Formula	Symmetry	Case	lab value	Functional	Result
Ti3O	P312	-2% (0001) biaxial strain	unstrained Ti3O (P-31c): volume 13.72 Å³/atom (diffraction)	DFT (PBEsol)	average volume per atom 12.8 Å³ per atom
PbTaVS6	-	2D slab	-	MACE-MPA-0 (machine-learned potential)	ΔEf -0.63 eV atom⁻¹